First-principles data

When Cu2AgI4 (space group P-42m) is calculated with DFT-r2SCAN, the volume is 32.5 Å³ per atom. We ran r2SCAN+rVV10 on SiSb2Te4 (space group R3m) (R3m order with 30% unlike pairs) and found that its volume is 30.4 Å³ per atom. When GaAlSc6O2 (space group Fmmm) (ε_[010] = -1%, uniaxial) is calculated with DFT-PBEsol, the volume is 16.5 Å³ per atom. When In3Y6O2 (space group I4/mmm) (+1.6% (001) biaxial strain) is calculated with MACE-MPA-0 (machine-learned potential), the volume is 25.3 Å³ per atom. When AsOF (space group P21/c) is calculated with rev-vdW-DF2, the volume is 16.0 Å³ per atom. We ran DFT-PBEsol on InTlHf2Sc4 (space group P4/mmm) (+0.75% (001) biaxial strain) and found that its volume is 22.2 Å³ per atom. We ran DFT-r2SCAN on Cd2Zn2SSe2Te (space group Amm2) and found that its volume is 26.3 Å³ per atom. When PdCo (space group R-3m) (9 GPa) is calculated with EAM (force field), the volume is 12.6 Å³ per atom. When CsBH2F2 (space group P-4m2) (ordered Pmm2 structure with 67% unlike-atom pairs) is calculated with DFT-r2SCAN, the volume is 17.5 Å³ per atom. When C10H2F4O2Te (space group P-1) is calculated with rVV10, the volume is 12.2 Å³ per atom. When RuNb3 (space group Cmcm) (+1% (001) biaxial strain) is calculated with DFT-PBEsol, the volume is 16.5 Å³ per atom. When AgLi2LaBi2 (space group P-3m1) is calculated with optB86b-vdW, the volume is 24.0 Å³ per atom. When C8H6O4S2W (space group P-1) (2 GPa) is calculated with r2SCAN+D3(BJ) (remark: doubtful: the cell isn't fully relaxed), the volume is 11.5 Å³ per atom. Experimentally, C8H6O4S2W (P-1) at ambient pressure has a volume of 13.60 Å³/atom (100 K, diffraction). We ran GAM on Co6Mo7 (space group R-3m) and found that its volume is 13.1 Å³ per atom. When AlCd2CuTe4 (space group I-42m) is calculated with DFT (LDA), the volume is 29.5 Å³ per atom. We ran DFT-r2SCAN on WCrNi (space group Imma) (-1% biaxial strain in the (010) plane) and found that its volume is 12.3 Å³ per atom. We ran CHGNet 0.3.0 (machine-learned potential) on AlLaF6 (space group Fm-3m) and found that its volume is 18.0 Å³ per atom. When PdRuTi6 (space group Pm-3) is calculated with DFT (LDA), the volume is 14.9 Å³ per atom. When AlFeMnW (space group F-43m) is calculated with DFT-PBEsol, the volume is 12.2 Å³ per atom. When Lu2Pd5B4 (space group Fmmm) is calculated with HSEsol+SOC, the volume is 13.1 Å³ per atom. When SrCa2N2 (space group P-3m1) is calculated with WC, the volume is 18.1 Å³ per atom. When Co3Fe4 (space group I4/mmm) (8 GPa) is calculated with SevenNet-0 (machine-learned potential), the volume is 9.9 Å³ per atom. When PbHfMg2 (space group P4/mmm) is calculated with HSEsol, the volume is 21.2 Å³ per atom. When scandium disilicide (ScSi2) (space group P6/mmm) is calculated with DFT-PBEsol, the volume is 16.5 Å³ per atom. In the lab, it shows a volume of 14.97 Å³/atom (diffraction).